Pt3Ta2Se8 (Pbam) was studied in GGA-PBEsol, where its mean atomic volume equals 22 Å^3/atom.
Within PET-MAD-S 1.6 (machine-learned potential), Ni4Si3Ge (Pm) (+2% uniaxial strain along [100]) is found to have a mean atomic volume of 12 Å^3/atom.
Within PET-MAD-S 1.6+D3(BJ) (machine-learned potential), HfSSe (#12) (pressurized to 6 GPa) is found to have a mean atomic volume of 21 Å^3/atom.
Within vdW-DF, Mo3ReS8 (#44) is found to have a mean atomic volume of 20 Å^3/atom.
Ta3VS10 (Cm) was studied in PET-MAD-S 1.6 (machine-learned potential), where its mean atomic volume equals 25 Å^3/atom.
In2PAs (#122) (uniaxial strain ε = +0.5% along [001]) was studied in PET-MAD-S 1.6 (machine-learned potential), where its mean atomic volume equals 27 Å^3/atom.
Within GGA-PBE, KAgGeF6 (F-43m) is found to have a mean atomic volume of 17 Å^3/atom.
Within PET-OMat-S (machine-learned potential), HfNb3N4 (#8) is found to have a mean atomic volume of 11 Å^3/atom.
Within GGA-PBE, rutile TiO2 is found to have a mean atomic volume of 11 Å^3/atom. Measurements on it find a volume of 10.38 Å³/atom (diffraction).
Within SevenNet-l3i5 (machine-learned potential), anti-Ruddlesden-Popper Ca4Sb2O (#139) is found to have a mean atomic volume of 26 Å^3/atom. Experimentally, it has a volume of 25.53 Å³/atom (diffraction).
Within PET-OMAD-S (machine-learned potential), CsCl-type ScRu (+1% isotropic strain within the (111) plane) is found to have a mean atomic volume of 16 Å^3/atom. Experiment gives unstrained ScRu (Pm-3m) a volume of 16.43 Å³/atom (diffraction).
Within r²SCAN, NbRu2IrO8 (#44) is found to have a mean atomic volume of 11 Å^3/atom.
Within PET-OMAD-S (machine-learned potential), HgCdSnSe2S2 (#5) is found to have a mean atomic volume of 27 Å^3/atom.
Zn4SSe2Te (#25) (uniaxial strain ε = -1% along [100]) was studied in GGA-PBEsol, where its mean atomic volume equals 23 Å^3/atom.
CdI2-type FeBr2 (P-3m1) (+2% uniaxial strain along [11-20]) was studied in rev-vdW-DF2, where its mean atomic volume equals 24 Å^3/atom. In the lab, unstrained FeBr2 (P-3m1) shows a volume of 25.63 Å³/atom (293 K, diffraction).
Within GGA-PBEsol, PdCuSnBi (#156) is found to have a mean atomic volume of 20 Å^3/atom.
Within SevenNet-l3i5 (machine-learned potential), Sr2RuO2S2 (#44) (+2% isotropic strain within the (001) plane) is found to have a mean atomic volume of 19 Å^3/atom.
Within GGA-PBE, CdZnSeTe (Pm) (+1% biaxial strain in the (001) plane) is found to have a mean atomic volume of 30 Å^3/atom.
Li2CdSiS4 (I-4) (-2% uniaxial strain along [001]) was studied in r²SCAN, where its mean atomic volume equals 21 Å^3/atom.
Within GGA-PBE, In6NP3Sb2 (#156) (uniaxial strain ε = -1.6% along [1-100]) is found to have a mean atomic volume of 27 Å^3/atom.
W6MoN7 (#187) (+2% isotropic strain within the (11-20) plane) was studied in CHGNet 0.3.0 (machine-learned potential), where its mean atomic volume equals 10 Å^3/atom.
Within GGA-PBE, Hf2CSi (Pmmn) is found to have a mean atomic volume of 16 Å^3/atom.
Within GGA-PBE, CaZrO2Se (#123) is found to have a mean atomic volume of 19 Å^3/atom.
Within PW91, InTe2 (#164) (-1% isotropic strain within the (001) plane) is found to have a mean atomic volume of 31 Å^3/atom.